{"compound": "MgY3Ga2", "space_group": "P4/mmm", "method": "PBEsol", "mean atomic volume [Å³/atom]": 23.3}
{"compound": "CdBe3S3Se", "space_group": "Pmm2, No. 25", "system": "uniaxial strain ∥ [100]: +3%", "method": "MACE-MPA-0 (machine-learned potential)", "elastic strain energy [meV per atom]": 4.980, "tension-positive uniaxial stress [GPa]": 2.980}
{"compound": "TlScF6", "space_group": "R-3, No. 148", "system": "at 20 GPa", "method": "AM05", "calculated electronic band gap [eV]": 4.16}
{"compound": "Ag2Pd2Al3", "space_group": "Imm2, No. 44", "method": "PET-OMAD-S (machine-learned potential)", "bulk elastic modulus [GPa]": 124}
{"compound": "SrRhZn", "space_group": "Imma", "method": "HISS+SOC", "DOS within ~0.2 eV of E_F [states/eV per atom]": 0.313}
{"compound": "NiCuBi2", "space_group": "P-3m1, No. 164", "method": "PET-OMat-S (machine-learned potential)", "mean atomic volume [Å³/atom]": 20.7}
{"compound": "CdMnCr4Se8", "space_group": "F-43m, No. 216", "method": "PBEsol", "remark": "without LO-TO splitting", "highest phonon wavenumber at q = 0 (without LO–TO splitting) [1/cm]": 294}
{"compound": "scheelite lutetium niobate", "space_group": "I41/a, No. 88", "method": "MACE-MPA-0 (machine-learned potential)", "mean atomic volume [Å³/atom]": 12.2}
{"compound": "Ru2SiP", "space_group": "P4/mmm", "method": "vdW-DF2", "remark": "without LO-TO splitting", "highest phonon wavenumber at q = 0 (without LO–TO splitting) [1/cm]": 393}
{"compound": "CsTlCu2Br3Cl", "space_group": "P1, No. 1", "system": "(001) in-plane biaxial strain of +2.4%", "method": "PBEsol", "remark": "without LO-TO splitting", "highest phonon wavenumber at q = 0 (without LO–TO splitting) [1/cm]": 365}
{"compound": "Ni2TaAl3", "space_group": "Cmmm, No. 65", "system": "same cell size and shape as Ti2TaAl3", "method": "PBEsol", "remark": "without LO-TO splitting", "highest phonon wavenumber at q = 0 (without LO–TO splitting) [1/cm]": 310}
{"compound": "ordered Ba0.5Ca0.5Te", "space_group": "P4/mmm, No. 123", "method": "PET-OMat-S (machine-learned potential)", "E_f [eV/atom]": -1.64}
{"compound": "Ba3B2Sn3O12", "space_group": "P-62m", "method": "SevenNet-0 (machine-learned potential)", "remark": "without LO-TO splitting", "highest phonon wavenumber at q = 0 (without LO–TO splitting) [1/cm]": 1297}
{"compound": "MoPt2Au", "space_group": "P4/mmm, No. 123", "method": "PBEsol", "mean atomic volume [Å³/atom]": 15.5}
{"compound": "BaAuMg2Si", "space_group": "I4mm, No. 107", "method": "r2SCAN", "crystallographic density D_x [g/cc]": 5.576, "average distance from each atom to its closest neighbor [Å]": 2.846, "lattice parameter along the a axis [Å]": 4.581, "lattice parameter c [Å]": 11.67, "mean distance between the magnesium site and the 4 closest atoms [Å]": 2.803}
{"compound": "RbY2InS4", "space_group": "P-6m2, No. 187", "system": "(11-20) in-plane biaxial strain of -1%", "method": "DD-RSH-CAM", "calculated electronic band gap [eV]": 2.68}
{"compound": "Mo", "space_group": "Im-3m", "system": "-0.8% biaxial strain in the (111) plane", "measured": "Mo (Im-3m): product of resistivity and mean free path 7.7 10⁻¹⁶ Ω m² (film, 295 K, by Fuchs' model, Fuchs-Sondheimer fit of resistivity against thickness); unstrained Mo (Im-3m): plasma energy 7.5 eV, plasma energy 5.78 eV (from infrared Drude fit, optical)", "method": "PBEsol", "DOS within ~0.2 eV of E_F [states/eV per atom]": 0.615, "average Fermi velocity [10⁵ m/s]": 8.123, "orientationally averaged unscreened plasma frequency [eV]": 8.944, "free-carrier plasma energy in the ab plane [eV]": 8.954, "Drude plasma energy ħω_p along the c axis [eV]": 8.924, "direction-averaged ρλ [10⁻¹⁶ Ω m²]": 5.780}
{"compound": "Mg4Au4Cd3Ga", "space_group": "P-43m, No. 215", "method": "r2SCAN", "E_f [eV/atom]": -0.36}
{"compound": "L12 Cu3Al", "measured": "Cu3Al (phase not stated): formation enthalpy -16.8 kcal/mol, or -0.182 eV/atom (298 K)", "method": "OFR2", "E_f [eV/atom]": -0.19}
{"compound": "InBAl3Sb5", "space_group": "Imm2", "method": "PBEsol", "bulk elastic modulus [GPa]": 57}
{"compound": "TiGe3O8", "space_group": "C222, No. 21", "method": "PET-MAD-S 1.6 (machine-learned potential)", "ΔH_mix relative to TiO2 (I41/amd) and GeO2 (I41/amd) [meV per atom]": 17.72}
{"compound": "KAlO2", "space_group": "Pna21", "measured": "KAlO2 (Pbca): volume 14.35 Å³/atom (300 K, diffraction)", "method": "r2SCAN", "mean atomic volume [Å³/atom]": 14.5}
{"compound": "NiAuPb2", "space_group": "P-3m1, No. 164", "system": "(10-10) in-plane biaxial strain of -2.4%", "method": "SCAN", "DOS within ~0.2 eV of E_F [states/eV per atom]": 0.481, "average Fermi velocity [10⁵ m/s]": 7.918}
{"compound": "In4BiSb2Se", "space_group": "I-42m, No. 121", "system": "(100) in-plane biaxial strain of +2%", "method": "LDA", "lowest optical phonon frequency at Γ (imaginary shown as negative) [1/cm]": 32.66}